DFT results

formula  symmetry  case  observed  functional  remark  result
Si clathrate VIII  -  at 1 GPa  Si (Fd-3m) at ambient pressure: density 2329 kg/m³ (293 K)  DFT (PBE)  -  a 10.06 angstrom; mass per unit volume 2.107 g/cm³; mean nearest-neighbour (NN) spacing 2.347 angstrom; smallest first-neighbour distance of silicon 2.341 angstrom; distance from Si to its farthest first-shell neighbor 2.406 angstrom; dilatation ΔV/V -1.213 %
WMo3S8  #25  +3% biaxial strain in the (010) plane  -  r2SCAN+rVV10  -  distance from Mo to its farthest first-shell neighbor 2.439 angstrom; ε_⊥ (normal to the (010) plane) -1.204 %
Al2SeS  #160  on the lattice of Ga2SeS  -  PET-OMat-S+D3(BJ) (machine-learned potential)  -  frequency of the lowest Γ-point optical mode (negative values denote imaginary frequencies) 31.36 1/cm
LiLu2ZnIn2  #187  -  -  PET-OMat-S (machine-learned potential)  without LO-TO splitting  highest-frequency Γ mode without LO–TO splitting 386 1/cm
orthorhombic ZnGeN2  #33  +2.4% biaxial strain in the (010) plane  -  DFT (PBE)  -  conduction-band effective mass 0.15 m₀
defect chalcopyrite ZnIn2Te4  -  -0.8% biaxial strain in the (001) plane  -  PBE+D3  -  energy relative to the unstrained structure 0.588 meV atom⁻¹; avg. in-plane stress (+ = tension) -0.357 GPa
GeSSe  -  atomically thin sheet  -  DFT (PBEsol)  doubtful: the k-mesh, or the interpolation on it, may be too coarse; without LO-TO splitting  highest-frequency Γ mode without LO–TO splitting 365 1/cm
ZnIn2S4  #227  +1.6% uniaxial strain along [111]  unstrained ZnIn2S4 (hexagonal, P63mc): band gap 2.5 eV (powder, 300 K, UV-Vis diffuse reflectance)  HSE06@PBE  -  computed smallest valence-to-conduction band gap at the same k-point 2.515 eV
Mg3ZnO4  #221  +2% biaxial strain in the (001) plane  -  rigid-ion Morse (force field)  without LO-TO splitting  highest-frequency Γ mode without LO–TO splitting 653 1/cm
FePtGe2  #4  -  -  WC  -  largest on-site spin moment 1.624 Bohr magnetons
BiRuO3  #99  at 20 GPa  -  DFT-LDA  -  atomic volume 11.2 Å³/atom
B2 ScAl  -  -  a = 3.45 Å (CsCl type, 298 K)  DFT (PBEsol)  -  a 3.345 angstrom; mass per unit volume 3.193 g/cm³; mean nearest-neighbour (NN) spacing 2.897 angstrom; smallest first-neighbour distance of scandium 2.897 angstrom; distance from Sc to its farthest first-shell neighbor 2.897 angstrom
CsAuSe  Cmcm  +1.5% biaxial strain in the (001) plane  -  r2SCAN meta-GGA  -  frequency of the lowest Γ-point optical mode (negative values denote imaginary frequencies) 11.76 1/cm
NaLiNb2O6  #146  -1.2% biaxial strain in the (0001) plane  -  PET-OMat-S (machine-learned potential)  -  energy relative to the unstrained structure 1.933 meV atom⁻¹; avg. in-plane stress (+ = tension) -2.228 GPa
ZrTaNbN3  #15  -  -  DFT (PBE)  -  DOS near E_F (about ±0.4 eV) 0.346 states/eV per atom
Re3MoO12  #107  at 6 GPa  -  DFT (PBEsol)  doubtful  DOS near E_F (about ±0.4 eV) 0.180 states/eV per atom
Pt4GeSi3  #6  +0.5% uniaxial strain along [010]  -  DFT (PBEsol)  -  atomic volume 15.2 Å³/atom
Pb3Si  R3m  -  -  TPSS  -  atomic volume 36.7 Å³/atom
MgF2  #152  -  -  DFT (PBEsol)  doubtful  reciprocal of the direction-averaged inverse hole effective mass 8.693 m₀
Ge3Si  #156  -  -  DFT (PBEsol)  -  atomic volume 22.2 Å³/atom
L12 Ni3Mn  #221  -  saturation moment per atom 1.015 μB (ordered, annealed 3 weeks at 470 C, extrapolated to infinite field and 0 K, specific magnetization)  WC  -  magnetization M 1.15 μ_B/atom
NiWMoAl  #216  -  -  DFT (PBE)  -  DOS near E_F (about ±0.2 eV) 0.850 states/eV per atom; average band velocity magnitude at E_F 3.009 10⁵ m/s; Hill-averaged shear modulus G_H 46.63 GPa; E_VRH 130.1 GPa; elastic stiffness c11 235.8 GPa; elastic stiffness c12 190.8 GPa
Sb3Se2S  #164  -  -  PET-MAD-S 1.6 (machine-learned potential)  -  heat of formation 0.06 eV atom⁻¹
AuCuSn2  #51  -  -  PET-OMat-S (machine-learned potential)  -  heat of formation -0.10 eV atom⁻¹
SnTe  -  atomically thin sheet, -1.5% uniaxial strain in its plane, at right angles to a shortest lattice vector  -  HSE06@PBE  doubtful: the k-points may have missed a band edge, or a crossing of bands  ionization potential 3.90 eV
In6Se7  P21/m  at 0.5 GPa  In6Se7 (P21/m): a = 9.433 Å (on the paper's own axes)  DFT (PBEsol)  -  a 9.375 angstrom; unit-cell edge length b 4.057 angstrom; unit-cell parameter c 17.40 angstrom; mass per unit volume 6.338 g/cm³; mean nearest-neighbour (NN) spacing 2.717 angstrom; smallest first-neighbour distance of selenium 2.653 angstrom
Mo6AlGa  #200  -  -  PET-MAD-S 1.6 (machine-learned potential)  -  frequency of the lowest Γ-point optical mode (negative values denote imaginary frequencies) 141.0 1/cm
V5CN4  #166  at 6 GPa  -  r2SCAN meta-GGA  -  a 2.890 angstrom; unit-cell parameter c 35.40 angstrom; mass per unit volume 6.281 g/cm³; mean nearest-neighbour (NN) spacing 2.029 angstrom; smallest first-neighbour distance of nitrogen 2.029 angstrom; distance from N to its farthest first-shell neighbor 2.093 angstrom
AlGaP2  #115  -3% biaxial strain in the (001) plane  -  GFN1-xTB (tight binding)  -  energy relative to the unstrained structure 13.60 meV atom⁻¹; avg. in-plane stress (+ = tension) -3.439 GPa
Sn4Se5Te3  #8  -  -  PBE+D3(BJ)  -  atomic volume 28.7 Å³/atom
NaBiTi2O6  #12  -2% biaxial strain in the (100) plane  -  CHGNet 0.3.0 (machine-learned potential)  -  energy relative to the unstrained structure 4.421 meV atom⁻¹; avg. in-plane stress (+ = tension) -2.263 GPa
In6SbBi5  #25  +1% biaxial strain in the (001) plane  -  WC  doubtful  DOS near E_F (about ±0.4 eV) 0.318 states/eV per atom